DFT results

Formula & Symmetry & Case & Method & Remark & Result & measured \\
\hline
monoclinic Na$_2$Li$_2$TaO$_4$ & C2/m & - & HSE06 & doubtful: a missing or small moment may come from starting with too little spin, or none & DOS within ~0.2 eV of E$_F$ 0.184 states/eV per atom & - \\
orthorhombic Fe$_2$Co$_2$Pd$_4$As$_3$P & Fmm2 & [010], [001] shear strain component = +3.6% & optB86b-vdW & - & DOS within ~0.4 eV of E$_F$ 0.818 states/eV per atom & - \\
LaTaN2O & Fmmm & - & HSE06 & - & enthalpy of formation -2.09 eV/atom & - \\
tetragonal TiNi$_2$Ga & P4/mmm & (001) in-plane biaxial strain of -0.8% & r2SCAN & - & V/N 12.6 Å³/atom & unstrained TiNi2Ga (Fm-3m): volume = 12.71 Å³/atom (diffraction) \\
orthorhombic In$_2$B$_2$NAs$_3$ & Amm2 & at p = 3 GPa & HSE06 & doubtful & DOS within ~0.2 eV of E$_F$ 0.274 states/eV per atom & - \\
TaW2Pt & Fm-3m & - & PBEsol & - & DOS within ~0.2 eV of E$_F$ 1.237 states/eV per atom; Fermi velocity averaged over the Fermi surface 2.571 10⁵ m/s & - \\
orthorhombic Al$_6$N$_3$P$_2$As & Pmm2 & at p = 4 GPa & HSE06 & - & calculated band gap 0.00 eV & - \\
tetragonal CaCu$_4$Sb$_2$ & P4$_2$/mnm & - & OFR2 & - & calculated band gap 0.00 eV & - \\
tetragonal AuFe₂WN & P4/mmm, tetragonal & - & LAK & not the ground state & V/N 13.3 Å³/atom & - \\
tetragonal SrMg$_2$Ir$_4$Si$_4$ & I$\bar{4}$2m & uniaxially strained by -1% along [100] & PET-MAD-S 1.6 (machine-learned potential) & - & V/N 17.8 Å³/atom & - \\
tetragonal Fe$_5$GaAl$_2$ & P4$_2$/mmc & - & TM & - & magnetization M 0.51 μ_B/atom & - \\
rhombohedral Rb$_4$PtAs$_2$ & R$\bar{3}$m & at p = 4.5 GPa & PET-OMat-S (machine-learned potential) & - & V/N 33.7 Å³/atom & - \\